DFT results

formula; symmetry; system; method; remark; result; experiment
VTiO₄; Cmmm; -; SevenNet-0 (machine-learned potential); -; average volume per atom 10.5 Å3/atom; -
HfSn₂S₆; -; two-dimensional structure; DFT-PBEsol; -; E_vac − E_CBM 5.84 eV; -
Cd₂P₃Cl; C2/c; -; HSE06@PBE; -; calculated E_gap 1.84 eV; band gap 1.87 eV (powder)
β-NaFeO2-type magnesium silicon nitride(010) slab; -; 12.9 Å film; DFT-PBEsol; -; E_vac − E_CBM 2.52 eV; -
ordered Hf₀.₇₅Zr₀.₂₅N; Imm2; -; DFT (LDA); -; "unit-cell edge length a 3.112 Å; unit-cell parameter b 10.73 Å; unit cell dimension c 5.391 Å"; -
1T-TiSe2; P-3m1; sheet, 2 layers; PBE+D3(BJ); -; work function Φ 5.34 eV; -
pyrite-type platinum diarsenide; -; Pb-for-As substitution, 1 in 16; DFT-r2SCAN; -; "unit-cell edge length a 6.060 Å; mean distance between the dopant and its 4 nearest neighbours 2.644 Å; relative change in mean atomic volume 2.603 %"; -
rock salt magnesium oxide; -; -; DFT-r2SCAN; -; "unit-cell edge length a 4.195 Å; mass density 3.627 g/cm^3; average nearest-neighbor distance 2.097 Å; average distance between Mg and its 6 nearest neighbours 2.097 Å"; a = 4.211 Å (rock salt), density 3.58 g/cm³ (Irtran 5)
NiFe; -; (110)-oriented film, about 9 Å thick ({100} on the underlying cubic axes), with Mn for the outermost Fe; PW91; doubtful; spin polarization P close to the Fermi level -53.77 %; -
NbWSe₂S₂; P3m1; neutral missing Se atom (next to 3 W), 24-atom cell, from the pure elements; PBE+D3(BJ); -; defect formation energy 3.35 eV; -
ordered SrZr₀.₅Ti₀.₅O₃(100) slab; I4/m; 8.3 Å film; LDA+U; -; IP 6.11 eV; -
Li₃AlGa₂O₆; C2/m; -; MACE-MPA-0 (machine-learned potential); -; bulk modulus B 177 GPa; -
GeSb₂SeTe₃; R3m; -; DFT (LDA); doubtful: the gap is so narrow that the bands may be inverted; harmonic mean of the directional hole effective masses 0.074 m_e; -
Hf₂ZrCN; R3m; -; DFT-PBE; -; electronic DOS in a window of about ±0.4 eV centered on the Fermi energy 0.521 states/eV per atom; -
TaWO₄; Cmmm; -; PET-MAD-S 1.6 (machine-learned potential); -; bulk modulus B 277 GPa; -
zinc blende Si₀.₅Ge₀.₅; -; -; DFT-PBEsol; -; average volume per atom 21.3 Å3/atom; -
Ni₂In₃; P-3m1; neutral missing In atom (6-fold site), 30-atom cell; DFT-PBE; -; electronic DOS in a window of about ±0.4 eV centered on the Fermi energy 0.404 states/eV per atom; -
A-type Y2O3; P-3m1; Al substituting for Y, 1 in 18; DFT-PBE; -; substitution energy E_sub 1.81 eV; -
rutile VO2; P42/mnm; (100) surface, 11.3 Å film; DFT-PBEsol; -; work function Φ 5.72 eV; VO2 (P21/c): work function 4.81 eV
2H-cuprous aluminate; -; neutral Al antisite on the Cu site, under -2.4% of biaxial strain in the (0001) plane, 32-atom cell; HSEsol; doubtful: the step to a band edge, which was taken from another method's bands, may not hold here; calculated energy gap between occupied and unoccupied states 0.074 eV; -
TlAgAl2F8; I4/mmm; -; DFT-PBEsol; doubtful: the cell and its end members may not have kept one structure; mixing energy relative to TlAlF₄ and AgAlF₄ in the P4/mmm structure -1.215 meV per atom; -
ordered CdTe₀.₂₅Se₀.₅S₀.₂₅; P-42m; -; PBEsol+D3(BJ); -; formation enthalpy -0.45 eV/atom; -
nickel germanide; -; (001)-oriented film, about 9 Å thick, with Al for the outermost Ge; DFT-PBEsol; -; "average nearest-neighbor distance 2.320 Å; distance between the outermost atomic planes 7.059 Å; nearest-neighbour distance from a substitution site to the rest of the slab 2.313 Å"; -
HfPtSi₂(010) slab; Pmn2₁; 11.4 Å film; DFT-PBEsol; -; "average nearest-neighbor distance 2.495 Å; z_max − z_min of the slab's atomic positions 10.37 Å; shortest interatomic distance d_min 2.355 Å"; -
La₃Sn₇; Cmmm; In-for-Sn substitution (site 2 of 4), 7.14% In; DFT (LDA); -; electronic DOS in a window of about ±0.4 eV centered on the Fermi energy 0.473 states/eV per atom; -
Fe₂CoPd; P4/mmm; -; DFT-PBEsol; -; lowest Γ-point phonon frequency excluding acoustic modes (imaginary reported as negative) 122.8 cm-1; -
CsTlPb₂Br₆; Pmn2₁; -; DFT-PBE; -; average volume per atom 38.5 Å3/atom; -
CoFe; -; (110) film, about 8 Å thick, with Pt for the outermost Fe; WC; -; "electronic DOS in a window of about ±0.2 eV centered on the Fermi energy 1.052 states/eV per atom; spin polarization P close to the Fermi level -66.42 %; largest atomic spin magnetic moment 2.804 Bohr magnetons"; -
ordered In₀.₂₅Ga₀.₇₅Se; P3m1; neutral missing In atom, under -1% of biaxial strain in the (0001) plane, 32-atom cell; PBE+D3(BJ); -; "average outward displacement of the defect's nearest neighbors 0.043 Å; largest host-atom relaxation distance 1.191 Å"; -
rock salt cadmium oxide(110) slab; -; 11.8 Å film; DFT-r2SCAN; doubtful: it includes the strain energy of another functional's geometry; surface energy per unit area 1.49 J m⁻²; CdO (Fm-3m): mean surface energy 0.5 J/m² (rough surface enthalpy from heat of dissolution of powder, heat of solution calorimetry)
Pd2TeSe2S; -; sheet; DFT-PBEsol; doubtful; E_vac − E_CBM 4.11 eV; -
ordered HgSe₀.₅S₀.₅; P-4m2; -; DFT (LDA); -; "unit-cell edge length a 4.213 Å; unit cell dimension c 5.964 Å"; -